Simulation summary

Pt3CTe (P-3) by r2SCAN+rVV10 -> magnetic moment per atom 0.0 μB per atom
CuMgCrTe3 (C2/m) by r2SCAN+rVV10 -> formation energy -0.5 eV/atom
NiPd2F6 (P21/c) by r2SCAN+U -> V/N 12 Å3/atom
Ag2MgHfO4 (Pnnm) by r²SCAN -> V/N 14 Å3/atom
Ir2Sb3O6 (P21/c), non-spin-polarized by r2SCAN+rVV10 -> formation energy -1.0 eV/atom
LaV3SiBi (Pmmn) by r²SCAN -> mass per unit volume 7.04 g/cm^3, E_compound − E_competing phases 87 meV atom⁻¹, crystal binding energy relative to isolated atoms 4.84 eV/atom, total density of states (TDOS) at E_F 0.52 per eV per atom
diindium trisulfide (P3m1), non-spin-polarized by r2SCAN+rVV10 -> V/N 24 Å3/atom [expt.: In2S3 (R-3c): volume 21.83 Å³/atom (diffraction)]
NaCr2W2OF11 (C2), (20-1) surface by r2SCAN+U -> surface energy per unit area 0.8 J/m2
SrSnC (Cmce) by r²SCAN -> computed band gap 0.0 eV
NiFeCrO4 (Imma) by r²SCAN -> mass per unit volume 5.40 g/cm^3, E_compound − E_competing phases -37 meV atom⁻¹, crystal binding energy relative to isolated atoms 5.30 eV/atom
BaGeSb2 (I-42d), (110) surface by r²SCAN -> surface energy per unit area 0.3 J/m2
NiAl3Ge3 (P3m1) by r²SCAN -> mass per unit volume 4.47 g/cm^3, E_compound − E_competing phases 46 meV atom⁻¹, crystal binding energy relative to isolated atoms 4.06 eV/atom, total density of states (TDOS) at E_F 0.20 per eV per atom
TiNi4P2 (P42/mnm), (110) surface by r²SCAN -> surface energy per unit area 2.0 J/m2
Ti4Mn3Fe (Im-3m) by r²SCAN -> magnetic moment per atom 0.4 μB per atom
Cu2Au4O3 (Pm) by r²SCAN -> formation energy -0.3 eV/atom
CrNiSi2 (Pbam) by r²SCAN -> magnetic moment per atom 0.0 μB per atom